ordered Ga0.25Al0.75As0.75Sb0.25 [Cm, no. 8], (010)-oriented surface, 6.1 Å thick film by DFT (LDA) => ionization energy 5.3 eV
NaO3Cl [P21/m, no. 11], (001)-oriented surface, 12.4 Å thick film by DFT-PBEsol => ionization energy 6.8 eV
HfSiC2 [R3m, no. 160], (11-20)-oriented surface, 9.8 Å thick film by DFT-PBE => ionization energy 3.7 eV
Mo3TlTe3 [P63/m], (0001) surface, 9.2 Å film by DFT-PBE => ionization energy 4.5 eV
rutile GeO2 [P42/mnm], (101) surface, 7.3 Å film by DFT-PBE => ionization energy 7.0 eV
α-LiAlO2 [R-3m], (11-20) surface, 4.2 Å film by revPBE => ionization energy 5.1 eV
NiBr2 [R-3m, no. 166], free-standing 2D crystal, N = 4 layers by PBE+D3(BJ) => ionization energy 5.9 eV
Ga2AlN3 [P3m1, no. 156], (11-20)-oriented surface, 9.5 Å thick film by DFT-PBEsol => ionization energy 5.8 eV
zinc-blende GaAs [F-43m, no. 216], (110)-oriented surface, 8.0 Å thick film by HSE06@PBE => ionization energy 5.3 eV; vs experiment: ionisation energy 5.56 eV (single crystal, (110) face, cleaved surface, photoelectric yield)
orthorhombic GeS, free-standing 2D crystal, N = 2 layers by DFT (LDA) => ionization energy 5.1 eV; vs experiment: GeS (orthorhombic (GeS-type, Pnma)): ionisation energy 5.7 eV (photoemission)
InGaSeTe [R3m], sheet, 1 layer by PBE+D3(BJ) (remark: doubtful) => ionization energy 5.1 eV
AlBN2 [P3m1, no. 156], (11-20)-oriented surface, 4.3 Å thick film by DFT (LDA) => ionization energy 5.2 eV
cubic AlN [F-43m, no. 216], (110)-oriented surface, 6.2 Å thick film by DFT-PBE => ionization energy 5.7 eV; vs experiment: AlN (P63mc): ionisation energy 9.5 eV (air-exposed epitaxial film, unchanged after sputter and anneal, synchrotron ARUPS)
BiSbSeTe2 [R3m], sheet, 1 layer by PBE0@PBE (remark: doubtful) => ionization energy 5.6 eV
Zn5Se4Te [I-4m2], (100) surface, 6.1 Å film by DFT-PBEsol => ionization energy 5.3 eV
Bi3SbO4Br4, sheet by DFT-r2SCAN (remark: doubtful) => ionization energy 6.8 eV
CsI, (110)-oriented film, thickness of about 11 Å, with substitution of the outermost Cs by Rb by DFT-PBE => ionization energy 5.3 eV
ZnCl2 [R-3m], sheet, 1 layer by DFT (LDA) => ionization energy 8.0 eV
AuAgI2 [R3m], (11-20) surface, 9.1 Å film by revPBE (remark: doubtful: the cells may differ in a second way, such as a distortion that only some of them made, so their differences needn't come from the stated change) => ionization energy 5.6 eV
Sb4SeTe5 [Cm], (010) surface, 4.2 Å film by PBE+D3(BJ) => ionization energy 4.5 eV
ordered Ga0.5Al0.5As [P3m1, no. 156], (11-20)-oriented surface, 8.0 Å thick film by WC => ionization energy 5.3 eV
ottemannite Sn2S3 [Pnma], (010) surface, 7.6 Å film by DFT-PBEsol => ionization energy 5.8 eV; vs experiment: Sn2S3 (Pnma): ionisation energy 4.66 eV (single crystal, 300 K, XPS)
ordered GeS0.2Te0.8 [Cm, no. 8], (010)-oriented surface, 6.1 Å thick film by DFT-r2SCAN => ionization energy 4.8 eV
ZrPtS2Se2 [Pm, no. 6], free-standing 2D crystal, N = 4 layers by r2SCAN+D3(BJ) (remark: doubtful) => ionization energy 5.4 eV